crystal  symmetry  case  method  remark  result  measured
rocksalt titanium nitride  Fm-3m  pressure: 12 GPa  GGA-PBEsol  -  lattice constant a 4.153 Å; density 5.737 g/cm³; mean distance to the nearest neighbour 2.077 Å; shortest distance from N to its first shell of neighbours 2.077 Å; longest distance from N to its first shell of neighbours 2.077 Å; change in volume -3.627 %  TiN (face-centred cubic, Fm-3m) at ambient pressure: density 5.4 g/cm³ (298 K); TiN (rock-salt (NaCl type), Fm-3m) at ambient pressure: a = 4.241 Å (298 K, X-ray diffraction)
BiSbSe3  Cc  (100)-plane biaxial strain: +2%, cell clamped out of plane  GGA-PBE  -  hole mass (harmonic mean over directions) 0.743 m_e; energy relative to the unstrained cell 2.975 meV/atom; mean in-plane stress, positive in tension 0.752 GPa  -
InBP2  R3m  -  SCAN  doubtful  density of states within about 0.2 eV of the Fermi level 0.032 states/eV per atom  -
Co4InTl  P-6m2  -  PET-OMat-S (machine-learned potential)  -  bulk modulus 126 GPa  -
PbSnP2  R3m  +4.5% biaxial strain parallel to (0001)  PBE+D3(BJ)  -  volume 33 Å³ per atom  -
potassium hexachloropalladate(IV)  Fm-3m  -  GGA-PBE  doubtful  static dielectric constant 10  -
AlN  F-43m  -  HSE06  -  theoretical band gap 4.6 eV  band gap 5.4 eV (zincblende, 298 K)
tetragonal europium titanate  -  -  GGA-PBEsol  doubtful  density of states within about 0.4 eV of the Fermi level 0.860 states/eV per atom; spin polarisation near the Fermi level 70.55 %  -
Nb2TiVO8  Cm  -0.75% uniaxial strain along [001]  CHGNet 0.3.0 (machine-learned potential)  -  volume 13 Å³ per atom  -
W3MoO12  Amm2  -  r²SCAN  -  volume 14 Å³ per atom  -
hexagonal GST  -  +1% uniaxial deformation along [1-100], cell otherwise fixed  rev-vdW-DF2  -  mean distance to the nearest neighbour 3.005 Å; shortest distance from Te to its first shell of neighbours 2.991 Å; longest distance from Te to its first shell of neighbours 3.203 Å  -
Cd7S3Se2Te2  Imm2  +0.5% biaxial strain parallel to (010)  GGA-PBE  -  electron effective mass 0.06 electron masses  -
FeZnSSe  Cm  same cell size and shape as MnZnSSe  GGA-PBEsol  -  magnetic moment 0.0 μB per atom  -
iron(II) oxide  P42/mmc  -  GGA-PBEsol  not the ground state  magnetic moment 1.1 μB per atom  -
Al4TeSe2S  P3m1  -  PBE+D2  -  theoretical band gap 0.7 eV  -
Pb2Ti2P3Cl3  P-6m2  -  MACE-MPA-0 (machine-learned potential)  -  volume 22 Å³ per atom  -
Bi2YScO6  P3m1  -  vdW-DF  doubtful: it includes the strain energy of another functional's geometry  formation energy -2.4 eV per atom  -
delafossite copper indium oxide  -  +0.75% biaxial strain parallel to (11-20)  GGA-PBE  -  energy relative to the unstrained cell 1.251 meV/atom; mean in-plane stress, positive in tension 1.814 GPa  -
CoCuAl2  P4/mmm  pressure: 6 GPa  GGA-PBEsol  doubtful  magnetic moment 0.1 μB per atom  -
AgTe  Pnma  -1.2% biaxial strain parallel to (001)  PET-OMAD-S+D3(BJ) (machine-learned potential)  doubtful: it relaxed to a cell whose proportions differ from the given one's by over 8%  volume 23 Å³ per atom  unstrained AgTe (Pnma): volume 25.74 Å³/atom (diffraction)
K2NiF4-type strontium orthostannate  I4/mmm  -1% biaxial strain parallel to (100)  GGA-PBEsol  -  electron effective mass 0.36 electron masses  -
B2 AuMn  Pm-3m  -  r²SCAN  not the ground state  density of states within about 0.2 eV of the Fermi level 0.409 states/eV per atom; mean Fermi velocity 9.293 10⁵ m/s; spin polarisation near the Fermi level -32.45 %; shear modulus (Hill average) 33.37 GPa; Young's modulus (Hill average) 91.74 GPa; elastic constant C11 136.7 GPa  -
CoCu2In  P4/mmm  -  GGA-PBE  -  mean Fermi velocity 3.369 10⁵ m/s  -
Cd2HgZn2S5  Cm  [010] axis strained uniaxially by -0.5%  GGA-PBE  -  energy relative to the unstrained cell 0.134 meV/atom; uniaxial stress, positive in tension -0.301 GPa  -
bcc platinum  -  -  PBE+SOC  -  density of states within about 0.2 eV of the Fermi level 1.029 states/eV per atom; mean Fermi velocity 5.746 10⁵ m/s  -
Hf3TiO8  P2/m  -  GGA-PBE  -  volume 12 Å³ per atom  -
LiNbS3  R-3c  pressure: 16 GPa  GGA-PBE  -  theoretical band gap 0.0 eV  -
Ti4SiGe3  Cm  -  GGA-PBEsol  -  volume 17 Å³ per atom  -
Ru2Ir5Co5  P3m1  -2.25% biaxial strain parallel to (0001)  GGA-PBEsol  doubtful  density of states within about 0.4 eV of the Fermi level 1.163 states/eV per atom; largest spin moment on one atom 1.594 μB; energy relative to the unstrained cell 28.24 meV/atom  -
Mg3CdO4  Pm-3m  -  LAK  doubtful  hole mass (harmonic mean over directions) 0.649 m_e  -
chalcopyrite ZnGeAs2  I-42d  -3% uniaxial strain along [001]  CHGNet 0.3.0 (machine-learned potential)  -  lowest optical phonon at the zone centre (negative if imaginary) -38.24 cm⁻¹  -
Li2AuSb  F-43m  [111] axis strained uniaxially by +1.6%  r²SCAN  -  density of states within about 0.2 eV of the Fermi level 0.054 states/eV per atom; energy relative to the unstrained cell 1.521 meV/atom; uniaxial stress, positive in tension 1.816 GPa  -